First-principles data

When Fe2CoSn [F-43m, cubic] is calculated with PBEsol, the lattice parameter along the a axis is 5.893 Å, the density ρ is 9.388 g/cm³ and the mean distance to the closest neighbouring atom is 2.552 Å.

We ran PBEsol on MgCd3Nb4Bi4 [Amm2, orthorhombic] and found that its ΔEf is 0.05 eV/atom.

When Al2TaC2 [C2/c, monoclinic] is calculated with HSE06, the bulk elastic modulus is 181 GPa.

When Zn2SnSe4 [I-4, tetragonal] is calculated with OFR2 (remark: doubtful: it includes the strain energy of another functional's geometry), the ΔEf is -0.57 eV/atom.

When Ti6PtIn [Pm-3, cubic] (3 GPa) is calculated with r2SCAN, the density of states N(E) averaged over approximately EF ± 0.2 eV is 1.054 states/eV per atom.

We ran rev-vdW-DF2 on Hf2In2C [R-3m] (+3% biaxial strain in the (0001) plane) and found that its density of states N(E) averaged over approximately EF ± 0.2 eV is 0.374 states/eV per atom, its strain-induced change in total energy is 25.31 meV/atom and its mean in-plane normal stress in the tension-positive convention is 6.572 GPa.

We ran HSE06 on SrCa5Pt3Li3 [Cm, monoclinic] (2 GPa) and found that its calculated band-gap energy is 0.00 eV.

We ran r2SCAN+D3(BJ) on BaIn2O4 [I4/mmm, tetragonal] and found that its density ρ is 6.949 g/cm³, its mean distance to the closest neighbouring atom is 2.119 Å, its lattice parameter along the a axis is 3.349 Å, its c-axis length is 18.37 Å and its mean Ba-site bond distance (CN = 8) is 2.741 Å.

When C14N2H6SeS [P1, triclinic] (4.5 GPa) is calculated with LDA, the calculated band-gap energy is 1.33 eV.

We ran PET-OMat-S (machine-learned potential) on RhNi6Cu [P4/mmm] (remark: without LO-TO splitting) and found that its top zone-centre optical mode is 276 1/cm.

We ran PBEsol on PbInAlF6 [P312, trigonal] and found that its ΔEf is -2.64 eV/atom.

We ran LDA on zinc-blende gallium antimonide (remark: doubtful: differences from other cells or methods may come from unequal k-meshes, smearings or other settings; without LO-TO splitting) and found that its top zone-centre optical mode is 231 1/cm. In experiments on it, the highest zone-centre phonon is 226 cm⁻¹ (by Raman scattering, on a bulk sample).

When Ti4NbMoNi2 [P4/mmm, tetragonal] is calculated with PBEsol, the density of states N(E) averaged over approximately EF ± 0.2 eV is 0.969 states/eV per atom, the polycrystalline shear modulus in the Voigt-Reuss-Hill approximation is 53.95 GPa, the E_VRH is 145.9 GPa, the elastic stiffness c11 is 257.3 GPa, the elastic stiffness c12 is 131.7 GPa and the elastic stiffness c13 is 113.2 GPa.

When alpha-quartz silica (shear strain of +1.5% between the [0001] and [11-20] directions) is calculated with HSE06 (remark: doubtful), the hole effective mass (harmonic mean over directions) is 3.171 m0.

We ran PBEsol on RuRhCo2Al4 [I4/mmm] (remark: without LO-TO splitting) and found that its top zone-centre optical mode is 416 1/cm.

When LiNbFeSn [F-43m, cubic] (ε_biax = +0.5% in the (001) plane) is calculated with optB86b-vdW, the strain-induced change in total energy is 0.576 meV/atom and the mean in-plane normal stress in the tension-positive convention is 1.287 GPa.

We ran PBEsol+D3(BJ) on C22H12S2 [P21] (+4.5% shear strain between [010] and [100]) (remark: doubtful: the cells may differ in a second way, such as a distortion that only some of them made, so their differences needn't come from the stated change) and found that its hole effective mass (harmonic mean over directions) is 1.572 m0.

We ran r2SCAN on NbZrW2C4 [P-1, triclinic] and found that its density ρ is 11.20 g/cm³, its mean distance to the closest neighbouring atom is 2.207 Å, its lattice parameter along the a axis is 6.311 Å, its cell parameter along the b axis is 6.311 Å and its c-axis length is 6.311 Å.

We ran HSEsol+SOC on Pb3O4 [Pbam] (+1% uniaxial strain along [100], other dimensions held) and found that its calculated minimum vertical band gap is 2.542 eV and its hole effective mass (harmonic mean over directions) is 0.722 m0.

When LaInCu2Te4 [P2/m] is calculated with M08-HX, the optical absorption threshold at 10 per micron is 3.061 eV, the reflectance at 589 nm is 24.36 %, the optical constant n at 589 nm is 2.949, the optical extinction coefficient at a wavelength of 589 nm is 0.000, the optical constant n at 193 nm is 2.545 and the optical extinction coefficient at a wavelength of 193 nm is 2.179.

We ran r2SCAN+D3(BJ) on CBr3F3Ge [C2/m] (at 2 GPa) and found that its hole effective mass (harmonic mean over directions) is 1.630 m0.

When CoRhAs2 [Pmn2_1, orthorhombic] is calculated with r2SCAN, the volume is 14.5 Å3/atom.

We ran HSE06 on InSiO3 [P-31m, trigonal] (uniaxial [1-100] strain of -2%) and found that its calculated band-gap energy is 3.41 eV.

We ran HSE06 on BaSe2S [P-42_1m, tetragonal] and found that its calculated band-gap energy is 1.98 eV.

We ran PBEsol+DMFT on TaFe2B4 [Immm, orthorhombic] and found that its largest screened d-shell local moment in the paramagnetic phase is 0.712 μB, its largest instantaneous d-electron local moment is 1.824 μB and its effective mass enhancement is 2.016.

We ran HSE06 on MgTa2O6 [P42/mnm] (+3% uniaxial strain along [110]) and found that its calculated band-gap energy is 4.38 eV. Experiment gives unstrained MgTa2O6 (P42/mnm) a band gap of 4.28 eV (absorption edge in optical transmission).

We ran r2SCAN on FeCo2Sn [P4/mmm, tetragonal] (ε_biax = -0.8% in the (001) plane) and found that its density of states N(E) averaged over approximately EF ± 0.2 eV is 0.258 states/eV per atom, its ⟨vF⟩ is 6.315 10⁵ m/s, its spin polarisation of the electronic states near the Fermi level is 12.99 %, its largest local magnetic moment (spin contribution) is 3.149 μB, its strain-induced change in total energy is 1.389 meV/atom and its mean in-plane normal stress in the tension-positive convention is -1.956 GPa.

We ran SevenNet-l3i5 (machine-learned potential) on ScGaO3 [C2/c, monoclinic] and found that its minimum optical phonon frequency ω_min at the Γ point (imaginary modes negative) is 88.67 1/cm.

We ran MVS on CrIr3 [P6_3/mmc, hexagonal] (under uniaxial strain of +2.25% in the [0001] direction, other dimensions fixed) and found that its net magnetic moment μ is 0.33 μ_B/atom.

We ran optB88-vdW on BaSrSn4O6 [Amm2] and found that its electron band mass is 0.21 m0.

When NiAu5 [C2/m, monoclinic] is calculated with r2SCAN, the volume is 16.4 Å3/atom.

When BaZnSb2 [P4/nmm, tetragonal] is calculated with r2SCAN, the ΔEf is -0.74 eV/atom.